Fe-Rh-Al compound FeRh2Al (P4/mmm, No. 123) | PBEsol | density of states N(E) averaged over approximately E_F ± 0.2 eV: 0.659 states/eV per atom | mean carrier speed at the Fermi energy: 2.985 10⁵ m/s | spin polarisation near the Fermi level: -73.63 % | modulus of rigidity (Hill average): 95.67 GPa | Young's modulus (Voigt–Reuss–Hill average): 250.4 GPa | C11: 291.8 GPa
scandium gallium nitride (Sc3Ga2N5) (I-4m2, No. 119), (001) plane strained biaxially by -2.4% | PBEsol | electron effective mass: 0.86 m_e
Li2AgF3 (P-3m1), at 4.5 GPa | AM05 | calculated E_g^dir: 2.414 eV
Ru-Ni-Ag compound Ru2Ni3Ag3 (Pmm2, No. 25) | SevenNet-l3i5 (machine-learned potential) | lowest optical phonon frequency at Γ (imaginary shown as negative): 48.38 cm⁻¹
tetragonal TaRu, P = 4 GPa | PBEsol | average volume per atom: 15.3 Å3/atom [expt.: TaRu (P4/mmm) at ambient pressure: volume = 15.79 Å³/atom (diffraction)]
C2H6N10O2 (P-1, No. 2), P = 3 GPa | r²SCAN+D3(BJ) (remark: doubtful: two programs disagree under rVV10) | orientationally averaged effective hole mass (harmonic average): 3.035 m_e
Nb2W2CN2 (C2, No. 5), Imm2 site ordering | HSEsol | calculated bandgap: 0.00 eV
mercury lead telluride (HgPbTe2) (P-4m2, No. 115) | LDA (remark: without LO-TO splitting) | maximum zone-center phonon frequency (no LO-TO splitting): 139 cm⁻¹
BaZrO3 (I4/mcm), +6.75% shear strain between [100] and [001] | evGW@r²SCAN | calculated E_g^dir: 5.213 eV | median photon energy of the optical transitions: 10.59 eV [expt.: unstrained BaZrO3 (cubic perovskite, Pm-3m): smallest direct gap = 4.86 eV (UV-visible transmittance)]
Sc4MgZnGa2 (P4/mmm) | vdW-DF | density of states N(E) averaged over approximately E_F ± 0.2 eV: 0.732 states/eV per atom
Ti3NP (I4/mcm, No. 140) | MACE-MPA-0 (machine-learned potential) | lowest optical phonon frequency at Γ (imaginary shown as negative): -80.72 cm⁻¹
Ca2LuSbO6 (C2/m, No. 12) | MACE-MPA-0 (machine-learned potential) | average volume per atom: 13.2 Å3/atom